Calculated properties

Crystal & Symmetry & Functional & Result & observed \\
\hline
monoclinic Li$_{4}$MnFe$_{3}$O$_{8}$ & C2/m, monoclinic & r²SCAN+U+V (U and V by linear response) & maximum atomic moment m$_{max}$ within r²SCAN+U+V 4.03 Bohr magnetons & - \\
tetragonal neptunium tetrachloride (NpCl$_{4}$) & I4$_{1}$/amd, tetragonal & r²SCAN+rVV10 & volume 25.6 A^3/atom & volume = 25.38 Å³/atom (diffraction) \\
natisite-type Na$_{2}$TiGeO$_{5}$ & - & DFT (r2SCAN) & density ρ 3.61 g/cm3; energy above the lowest-energy combination of other phases -18 meV per atom; cohesion energy 5.21 eV atom⁻¹ & density = 3.56 g/cm³ (single crystal, X-ray density, X-ray diffraction) \\
triclinic MnV$_{3}$(OH)$_{12}$ & P1, triclinic & r²SCAN+U+rVV10 & volume 7.6 A^3/atom & - \\
orthorhombic Fe$_{2}$Sn$_{3}$Sb & Fmm2, orthorhombic & DFT (PBE) & magnetization M 0.00 μ_B/atom & - \\
ScLaN₂ & P4/nmm & hybrid DFT (HSE06) & theoretical smallest direct band-gap energy E$_{g}$,dir 0.92 eV; density ρ 5.66 g/cm3; energy above the lowest-energy combination of other phases 161 meV per atom & - \\
trigonal CaZn$_{2}$As$_{2}$ & P$\bar{3}$m1, trigonal & DFT (PBE) & E$_{f}$ -0.66 eV atom⁻¹ & - \\
K3Ni2F7 & I4/mmm & DFT (r2SCAN) & E$_{f}$ -2.70 eV atom⁻¹ & - \\
orthorhombic nickel manganite (NiMn$_{2}$O$_{4}$) & Fdd2, orthorhombic & r²SCAN+U+rVV10 & density ρ 5.20 g/cm3; energy above the lowest-energy combination of other phases 70 meV per atom & - \\
monoclinic Na$_{3}$Mn$_{2}$O$_{4}$ & C2, monoclinic & DFT (r2SCAN) & E$_{f}$ -1.76 eV atom⁻¹ & - \\
Cs2CrBr4 & P4/mmm & r²SCAN+U & magnetization M 0.00 μ_B/atom & - \\
BaMn3O4 & Pmn21 & PBE+U & volume 16.2 A^3/atom & - \\